CsNdIr4Si4 (P4/nmm) by DFT-r2SCAN => bulk modulus 74 GPa
BaTeO2F4 (P1) by DFT-r2SCAN => bulk modulus 41 GPa
CuMg4O5 (Pnnm) by r2SCAN+U => bulk modulus 160 GPa
BaTi5O11 (barium pentatitanate) (P21/c) by DFT-r2SCAN => bulk modulus 140 GPa
YRhAsO (P4/nmm) by DFT-PBEsol => bulk modulus 114 GPa
Mg4ZnS5 (I4/m) by r2SCAN+rVV10 => bulk modulus 85 GPa
CuB2O4 (P21/c) by DFT-r2SCAN => bulk modulus 89 GPa
LiInS2 (lithium indium disulfide) (R-3m) by r2SCAN+rVV10 => bulk modulus 57 GPa
KBa3GeSe3 (I-43m) by DFT-r2SCAN => bulk modulus 28 GPa
BeSiO3 (Ibam) by DFT-r2SCAN => bulk modulus 92 GPa
ZrTiO4 (zirconium titanate) (P2/c) by DFT-r2SCAN => bulk modulus 202 GPa; vs experiment: ZrTiO4 (columbite-type (alpha-PbO2), disordered cations, Pbcn): bulk modulus = 144 GPa (ceramic, 300 K, high-pressure x-ray diffraction)
CaNb2O4 (Pbcm) by DFT-r2SCAN => bulk modulus 167 GPa
L12 PtAu3 by DFT-r2SCAN => bulk modulus 179 GPa
In4GaAs5 (Imm2) by r2SCAN+rVV10 => bulk modulus 62 GPa
Na2WO4 (Fddd) by DFT-r2SCAN => bulk modulus 38 GPa
Cu2Ti3O7 (P-1) by r2SCAN+U => bulk modulus 147 GPa
Mn2(SeO3)3(SeO4) (P-3) by r2SCAN+U+rVV10 => bulk modulus 48 GPa
Tl12Ru12O41 (P3m1) by DFT-r2SCAN => bulk modulus 159 GPa
CaGe2O5 (Pbcn) by DFT-r2SCAN => bulk modulus 120 GPa
RuIrF6 (R-3) by DFT-r2SCAN => bulk modulus 60 GPa
Ti7MoN8 (P-43m) by DFT-r2SCAN => bulk modulus 300 GPa
AlSi2C2N (P3m1) by r2SCAN+rVV10 => bulk modulus 222 GPa
CsCl-type iron monosilicide by DFT-r2SCAN => bulk modulus 271 GPa; vs experiment: bulk modulus = 225 GPa (powder, experimental equation of state to 67 GPa)
SrZnMn(PO4)2 (P-1) by r2SCAN+U => bulk modulus 84 GPa